First-principles data

With DFT (LDA), we obtain for ScFeC2 in Amm2 (+0.8% biaxial strain in the (001) plane) a theoretical band gap of 0.00 eV.
Calculations on In2S3Te2 in C2/m, monoclinic with rev-vdW-DF2 (remark: doubtful: the gap is so narrow that the bands may be inverted) yield a mean electron mass of 0.12 electron masses.
Calculations on Fe5Ni2Rh in I4/mmm, tetragonal with DFT-PBEsol yield a density of 9.128 g/cm³, a mean distance to the nearest neighbour of 2.522 Å, a lattice constant a of 5.050 Å, a lattice constant c of 7.127 Å and a mean distance from the Ni site to its 12 nearest neighbours of 2.523 Å.
Calculations on Cl4FK2Ti in P4/mmm, tetragonal with DFT (r2SCAN) yield a largest spin moment on one atom of 0.875 μB and a median energy of the optical transitions of 10.20 eV.
Calculations on CdSSeZn in P63mc, hexagonal ((10-10) plane strained biaxially by +1%) with Stillinger-Weber (force field) yield an energy relative to the unstrained cell of 1.989 meV/atom and a mean in-plane stress, positive in tension of 1.345 GPa.
Calculations on Ba3SrO4 in Cmmm with DFT (LDA) yield a hole mass (harmonic mean over directions) of 0.894 m_e.
With r²SCAN+rVV10, we obtain for CuMn7O8 in P4/mmm, tetragonal (at the lattice parameters of Mg7CuO8) a net moment of 2.09 μB per atom.
With HISS+SOC, we obtain for CoReTi4 in Cmmm, orthorhombic a volume of 14.9 Å³ per atom.
Calculations on Mo2SSeTe2 in P3m1, trigonal with rVV10 yield a theoretical band gap of 0.00 eV.
Calculations on InGa2 in I4/mmm with LDA (VWN) (remark: doubtful) yield a density of states within about 0.2 eV of the Fermi level of 0.365 states/eV per atom and a mean Fermi velocity of 12.55 10⁵ m/s.
Calculations on AgAl3Mn2 in P4/mmm, tetragonal with PET-OMat-S (machine-learned potential) yield an energy of formation of -0.23 eV per atom.
Calculations on orthorhombic Se2Si (+3% biaxial strain in (001), no Poisson relaxation) with rev-vdW-DF2 yield a theoretical band gap of 1.59 eV. Measurements on unstrained Se2Si (phase not stated) find a band gap of 2.4 eV.
With BEEF-vdW, we obtain for Se8VW3 in P-6m2, hexagonal a net moment of 0.08 μB per atom.
Calculations on CdKS4SiTl in I222, orthorhombic with DFT-PBEsol yield an energy of formation of -0.78 eV per atom.
With DFT-PBEsol, we obtain for Cs2PbS4Zn2 in C2/m, monoclinic (+1.6% biaxial strain in (001), no Poisson relaxation) a theoretical smallest direct gap of 1.748 eV.
With hybrid DFT (HSE06), we obtain for PdSb2U in P4/nmm, tetragonal (+3% biaxial strain in (001), no Poisson relaxation) (remark: doubtful: the cells may be in different spin or electronic states, so their differences needn't come from the stated change) a density of states within about 0.4 eV of the Fermi level of 0.478 states/eV per atom and a largest spin moment on one atom of 2.477 μB.
Calculations on Cd2GeO4 in Pbam (on the lattice of Cd2SnO4) with DFT (r2SCAN) yield a theoretical smallest direct gap of 0.669 eV.
With DFT-PBEsol, we obtain for HfNO2Sc in I212121, orthorhombic ((001) plane strained biaxially by +1%) a mean electron mass of 0.62 electron masses.
Calculations on purple plague (AuAl2) in Fm-3m (+2% biaxial strain in the (111) plane, other dimensions held) with HSEsol yield a density of states within about 0.2 eV of the Fermi level of 0.266 states/eV per atom and a mean Fermi velocity of 12.53 10⁵ m/s.
With DFT (r2SCAN), we obtain for CHfMoN in R3m, rhombohedral an energy of formation of -0.92 eV per atom.
Calculations on HgLi2SSe3Si in Cm, monoclinic with r²SCAN-L yield a mean electron mass of 0.21 electron masses.
Calculations on Ag6HfMg3Ti2 in Cmmm, orthorhombic with hybrid DFT (HSE06) yield a theoretical band gap of 0.00 eV.
Calculations on C18H24N2O4 in P-1, triclinic (P = 1 GPa) with rVV10 (remark: doubtful: the cell isn't fully relaxed) yield a theoretical smallest direct gap of 0.953 eV.
Calculations on PtS6SnTi in P-31c, trigonal with optB88-vdW (remark: doubtful: it includes the strain energy of another functional's geometry) yield an energy of formation of -0.93 eV per atom.
With DFT (r2SCAN), we obtain for MgPbTe4Zn2 in P3m1, trigonal a reflectance at 589 nm of 26.33 %, a refractive index at 589 nm of 3.019, an extinction coefficient at 589 nm of 0.489, a refractive index at 193 nm of 1.509 and an extinction coefficient at 193 nm of 2.178.
Calculations on La2C2P4ClF in Pm with DFT (r2SCAN) (remark: doubtful: the gap is so narrow that the bands may be inverted) yield a mean electron mass of 0.61 electron masses.
Calculations on Cu6PbS8W in F-43m, cubic with PET-OMAD-S (machine-learned potential) yield a bulk modulus of 60 GPa.
With DFT-PBEsol, we obtain for Ag3LaZr2 in P4/mmm, tetragonal an energy of formation of -0.07 eV per atom.
Calculations on Heusler HfCo2Sn in Fm-3m with DFT-PBEsol yield a net moment of 0.49 μB per atom. When it is measured, the net moment is 0.502 μB/atom (or 2.15 when corrected for impurity phases, extrapolated to 0 K, by SQUID magnetometry, on an arc-melted, annealed sample).
With DFT-PBEsol, we obtain for C3Nb2Ta2Ti2 in C2/m, monoclinic a volume of 13.4 Å³ per atom.
With DFT-PBEsol, we obtain for La3B2C2N2 in C2/m (+1% biaxial strain in the (100) plane) a density of states within about 0.2 eV of the Fermi level of 0.228 states/eV per atom, an energy relative to the unstrained cell of 1.641 meV/atom and a mean in-plane stress, positive in tension of 1.794 GPa.
Calculations on B2FePt in Amm2, orthorhombic (at the lattice parameters of FeCoB2) with DFT-PBEsol yield a net moment of 0.15 μB per atom.